Computed values

According to DFT-PBEsol, Ti₂Ta₃ (C2/m, no. 12) has a bulk modulus of 166 GPa.

According to DFT-r2SCAN, cubic antiperovskite Ca3GeO (Pm-3m) (remark: without LO-TO splitting) has a highest zone-center phonon of 347 cm-1.

At the DFT (LDA) level, TiCo₂Al₂ (I4/mmm, no. 139) shows a volume of 12.5 Å³/atom.

According to DFT-PBEsol, BeZn₄Se₃Te₂ (Imm2, no. 44) has a transverse speed of sound in a polycrystal of 2.323 km/s and an elastic Debye temperature of 270.0 K.

At the PET-OMat-S (machine-learned potential) level, ordered In₀.₂₅Al₀.₇₅Sb (P4̄3m, no. 215) (at p = 2 GPa) shows a volume of 30.4 Å³/atom.

According to DD-r²SCANH, 2H-ScCuO2 (P63/mmc) (+2% uniaxial strain along [0001]) has a calculated smallest direct gap of 4.133 eV. Measurements on unstrained ScCuO2 (3-layer polytype, R-3m) find an optical gap of 3.88 eV (powder, UV-vis absorption spectra).

According to MS0, InAsO₄ (I4₁/amd, no. 141) has a hole mass (harmonic mean over directions) of 3.226 m_e.

According to r²SCAN+SOC, ordered In₀.₅Ga₀.₅Sb (Cm, no. 8) (remark: doubtful: it includes the strain energy of another functional's geometry) has a formation energy of -0.21 eV/atom.

At the DFT-PBEsol level, NiCo₂SiGe (P6̄m2, no. 187) (at p = 12 GPa) shows a resistivity from phonons at 300 K (in the basal plane) of 10.74 μΩ cm, a resistivity from phonons at 300 K (along c) of 19.53 μΩ cm, an electron-phonon coupling constant λ of 0.195 and an electrons' mean free path at 300 K of 8.922 nm.

According to r²SCAN+SOC, MoVC (P2₁/m, no. 11) has a calculated band gap of 0.00 eV. Experimentally, MoVC (hexagonal) has a band gap of 0 eV (a metal, no gap).

According to LAK, VAlC₂ (P3m1, no. 156) has a calculated band gap of 0.00 eV.

According to DFT-PBEsol, ordered CdS₀.₆Se₀.₄ (R3̄m, no. 166) has a formation energy of -0.52 eV/atom.

According to DFT-r2SCAN, Li₃CuCl₄ (I4̄2m, no. 121) (remark: doubtful) has a hole mass (harmonic mean over directions) of 6.764 m_e.

According to BEEF-vdW, Pb₄SnSSe₄ (R3m, no. 160) has a formation energy of -0.57 eV/atom.

According to mBEEF, KAgBr₂ (P4/nmm, no. 129) has an electron effective mass of 0.34 m_e.

According to DFT-PBEsol, Fe₃Al₂Pb (P6̄m2, no. 187) has a transverse speed of sound in a polycrystal of 3.014 km/s and an elastic Debye temperature of 397.7 K.

According to DFT-PBEsol, MoFe2AlN (P4/mmm) has a lowest optical phonon at the zone centre (negative if imaginary) of 113.8 cm⁻¹.

At the WC level, Au₂Ge₂BiSb (Pm, no. 6) (under uniaxial strain of -1% in the [001] direction) shows a density of states within about 0.2 eV of the Fermi level of 0.448 states/eV per atom.

At the DFT (LDA) level, Ti₄MoCu₃ (P4mm, no. 99) (remark: doubtful: it includes the strain energy of another functional's geometry) shows a formation energy of 0.01 eV/atom.

According to DFT-HSE06, Au₂CdI₄ (P4̄2m, no. 111) (constrained to the Ag₂CdI₄ lattice) has a mean distance to the nearest neighbour of 2.829 Å and a mean distance from the Au site to its 4 nearest neighbours of 2.827 Å.

At the DFT-HSE06 level, WGe₂ (I4/mmm, no. 139) shows a volume of 14.9 Å³/atom.

According to HSE06+BSE, YAl₃O₆ (R3̄, no. 148) has a refractive index at 589 nm with excitons of 1.901.

According to MACE-MPA-0 (machine-learned potential), Mg₂ScTaO₆ (R3, no. 146) (+0.75% (0001) biaxial strain) has a volume of 11.5 Å³/atom.

At the DFT-HSE06 level, SrAgZn₂Ga (Imm2, no. 44) (constrained to the SrMgZn₂Ga lattice) shows a calculated band gap of 0.00 eV.

According to DFT-PBEsol, HfPd₂Si₂ (I4/mmm, no. 139) has a density of 9.662 g/cm³, a mean distance to the nearest neighbour of 2.456 Å, a lattice constant a of 3.887 Å, a lattice constant c of 10.18 Å and a mean distance from the Hf site to its 16 nearest neighbours of 3.086 Å.

At the evGW0@PBEsol level, CaCdPH (P6₃mc, no. 186) shows a calculated smallest direct gap of 2.398 eV.

According to DFT-HSE06, CaLa₂InN (P4/mmm, no. 123) (constrained to the SrLa₂InN lattice) has a density of states within about 0.2 eV of the Fermi level of 0.261 states/eV per atom.

At the rev-vdW-DF2 level, ordered Mg₀.₆Zn₀.₁Cd₀.₃ (Cm, no. 8) (remark: doubtful: it includes the strain energy of another functional's geometry) shows an energy of mixing from Mg3Zn2 and Mg3Cd2 in the Immm structure of 6.675 meV/atom.

At the AM05 level, PbHfSe₃ (P1̄, no. 2) (remark: doubtful: it includes the strain energy of another functional's geometry) shows a formation energy of -0.88 eV/atom.

According to DFT-HSE06, Rb2HfIBr5 (I4mm) (+2.25% shear strain between [110] and [001]) has a calculated band gap of 3.78 eV.

According to DFT-r2SCAN, IrRh₂ (I4/mmm, no. 139) has a density of states within about 0.2 eV of the Fermi level of 1.091 states/eV per atom, a mean Fermi velocity of 5.677 10⁵ m/s, a Drude plasma energy (mean over directions) of 9.393 eV, a Drude plasma energy (in the basal plane) of 9.668 eV, a Drude plasma energy (along c) of 8.815 eV and a resistivity times mean free path, ρλ (mean over directions) of 3.933 10⁻¹⁶ Ω m².

According to DFT-r2SCAN, ordered LaSn₀.₂₅Ge₀.₇₅ (Cm, no. 8) (-3% (010) biaxial strain) has a lattice constant a of 9.124 Å, a lattice constant b of 8.616 Å, a lattice constant c of 6.029 Å, a density of 6.758 g/cm³, a mean distance to the nearest neighbour of 2.951 Å and a shortest distance from Sn to its first shell of neighbours of 2.864 Å.